Calculated properties

Calculations on cubic Al16CoMn6Ho6 (Fm-3m) with GGA-PBE yield a formation enthalpy of -0.35 eV per atom.

With PET-OMat-S (machine-learned potential), we obtain for hexagonal Al2Ni7Si2 (P-6m2) an elastic stiffness constant C44 of 51.89 GPa.

Calculations on rhombohedral ZrAl2CaO6 (R32) with SCAN yield a hole conductivity effective mass (directional harmonic mean) of 1.011 m₀.

Calculations on cubic SnPdTi (F-43m) (on the lattice of HfPdSn) with optB88-vdW yield a bulk modulus of 81 GPa.

With optB88-vdW, we obtain for tetragonal Zr2BiCsO6 (P4/mmm) an electron effective mass m* of 0.39 m₀.

Calculations on cubic GaRhLi2 (F-43m) (on the lattice of Li2AuGa) with MACE-MPA-0 (machine-learned potential) (remark: without LO-TO splitting) yield an ω_max(Γ) of 369 cm^-1.

With GFN1-xTB (tight binding), we obtain for a sheet of Mo4S6TeSe (+1.5% biaxial strain in its plane) a computed direct band gap of 1.250 eV.

Calculations on trigonal AuYOS (P3m1) with HSE06@PBE yield a computed direct band gap of 2.429 eV.

Experimentally, GaAlO3 (alloy, R-3c) has a band gap of 6.45 eV (film, XPS energy-loss onset). Calculations on GaAlO3 (Cm) (at 6 GPa) with PBE0@PBE yield a computed VBM–CBM gap of 6.07 eV.

With rVV10, we obtain for CuOsCa2O6 (Fm-3m) a N(E) within ~0.2 eV of EF of 0.570 states/eV per atom, a spin polarization near EF of 36.41 % and a largest local spin magnetic moment μ_spin of 0.775 μ_B.

Calculations on zinc blende HfC with LDA yield a cell volume per atom of 15.3 Å3/atom.

Calculations on tetragonal SnHf2SiO8 (I-4m2) with SevenNet-0 (machine-learned potential) (remark: without LO-TO splitting) yield an ω_max(Γ) of 911 cm^-1.